compound, space group, system, theory, remark, result, expt.
CdAs2, I4122, -, revPBE, -, calculated minimum vertical band gap 0.988 eV, -
As2In2ScTa, F222, -, DFT-r2SCAN, doubtful: it includes the strain energy of another functional's geometry, formation energy -0.22 eV atom⁻¹, -
Cd2GeO6Sn, R3, -, SevenNet-l3i5 (machine-learned potential), -, bulk modulus B 134 GPa, -
TlBr (thallous bromide), Fm-3m, fixed TlI cell, PET-OMat-S (machine-learned potential), -, bulk modulus B 5 GPa, unstrained TlBr (Pm-3m): bulk modulus 21.6 GPa
C2SiTi, P3m1, biaxially strained by +2% in the (0001) plane, PET-OMat-S (machine-learned potential), -, strain energy 8.245 meV atom⁻¹; average in-plane stress (tensile positive) 5.431 GPa, -
Co3Ge4Ni4, P3m1, "ε_biax = +1% in the (11-20) plane, all other strains zero", PET-OMat-S (machine-learned potential), -, strain energy 2.652 meV atom⁻¹; average in-plane stress (tensile positive) 3.315 GPa, -
TaAs (tantalum monoarsenide), P-62m, -, LAK, -, N(E) within ~0.2 eV of EF 0.323 states/eV per atom, -
MgPb3Te6Zn2, P3m1, -, DFT-PBEsol, -, orientationally averaged effective hole mass (harmonic average) 0.781 m0, -
HgSeTeZn, P2, -, PBE+D3(BJ), doubtful: the gap is so narrow that the bands may be crossed or inverted, calculated minimum vertical band gap 0.242 eV, -
Sn3MgO4, Amm2, -, PBE0@PBE, -, calculated band gap 2.17 eV, -
Nb (niobium metal), -, biaxially strained by -0.75% in the (001) plane, EAM (force field), -, volume 18.0 Å³ per atom, unstrained Nb (Im-3m): volume 17.98 Å³/atom (diffraction)
Ta5NbSb2, P-4m2, +2% biaxial strain in the (001) plane, DFT-r2SCAN, -, unit-cell edge length a 5.386 Å; c-axis length 5.211 Å; mass per unit volume 13.63 g/cm3; average nearest-neighbor distance ⟨dNN⟩ 2.724 Å; minimum first-shell distance around Sb 2.936 Å; largest Sb–ligand distance in the first coordination shell 3.007 Å, -
Al2InN4Y, Pmm2, -, PET-MAD-S 1.6 (machine-learned potential), -, volume 12.7 Å³ per atom, -
antiperovskite BInSc3, Pm-3m, -, DFT-PBEsol, -, mass per unit volume 4.335 g/cm3; average nearest-neighbor distance ⟨dNN⟩ 2.511 Å; unit-cell edge length a 4.638 Å; mean distance between the boron site and the 6 closest atoms 2.319 Å, a = 4.56 Å (diffraction)
ZrZn2In, P4/mmm, -, rSCAN, -, N(E) within ~0.2 eV of EF 0.320 states/eV per atom; average vF 6.506 10⁵ m/s, -
ordered InSe0.75S0.25, -, two-dimensional (2D) nanosheet, DFT-PBE, -, average electron effective mass 0.20 m0, -
Ag2AuInPd, R3m, biaxially strained by -1.2% in the (0001) plane, DFT-r2SCAN, -, unit-cell edge length a 2.992 Å; c-axis length 34.33 Å; mass per unit volume 11.87 g/cm3; average nearest-neighbor distance ⟨dNN⟩ 2.825 Å; minimum first-shell distance around Au 2.903 Å; largest Au–ligand distance in the first coordination shell 2.992 Å, -
BiLi2NbO6, R3, -, MACE-MPA-0 (machine-learned potential), -, volume 12.4 Å³ per atom, -
Cd7S3Se2Te2, Imm2, biaxially strained by -1% in the (010) plane, DFT-PBE, -, largest S–ligand distance in the first coordination shell 2.600 Å; strain along the (010) plane normal 0.930 %, -
In2AlAs3, Imm2, on the lattice of In2AlP3, DFT-PBEsol, without LO-TO splitting, highest Γ-point phonon frequency 390 1/cm, -
ZrSe2 (zirconium(IV) selenide), I4_1/amd, -, DFT-PBEsol, -, calculated band gap 0.00 eV, ZrSe2 (P-3m1): band gap 1.18 eV
Ag2AlCo, P4/mmm, -, PET-OMAD-S (machine-learned potential), without LO-TO splitting, highest Γ-point phonon frequency 279 1/cm, -
hcp cobalt metal, -, -, DFT-PBE, -, mass per unit volume 9.038 g/cm3; average nearest-neighbor distance ⟨dNN⟩ 2.475 Å; unit-cell edge length a 2.492 Å; c-axis length 4.027 Å; mean distance between the cobalt site and the 12 closest atoms 2.483 Å, "density 8.9 g/cm³ (α, hcp, 293 K), a = 2.506, c = 4.065 Å (hexagonal)"
β-disodium disulfide, -, "ε_biax = +3% in the (11-20) plane, all other strains zero", DFT-PBEsol, -, strain energy 5.428 meV atom⁻¹; average in-plane stress (tensile positive) 1.615 GPa, -
Cd5F5LiO3, R3m, biaxially strained by +0.5% in the (0001) plane, PBE+D3(BJ), -, calculated band gap 0.89 eV, -
Ca2PbSnF8, P4mm, -, DFT (LDA), -, formation energy -3.26 eV atom⁻¹, -
PtS4Zr, P2/m, "+3% strain along [010], no Poisson relaxation", DFT (LDA), -, average electron effective mass 0.47 m0, -
L12-ordered Fe3Pt, -, under 3 GPa pressure, MEAM (force field), -, volume 12.4 Å³ per atom, Fe3Pt (Pm-3m) at ambient pressure: volume 12.97 Å³/atom (diffraction)
YCd3, Fm-3m, -, DFT-PBE, -, volume 23.3 Å³ per atom, volume 25.45 Å³/atom (diffraction)
GeN2OSi, Cm, biaxially strained by -2.4% in the (001) plane, GW (G0W0@PBEsol), -, calculated minimum vertical band gap 6.511 eV, -
Al2BiLaO6, I-42m, uniaxial strain ε = -1% along [001], LAK, -, calculated minimum vertical band gap 3.315 eV, -
Al4BN6Y, P3m1, -, DFT-HSE06, -, calculated minimum vertical band gap 3.080 eV, -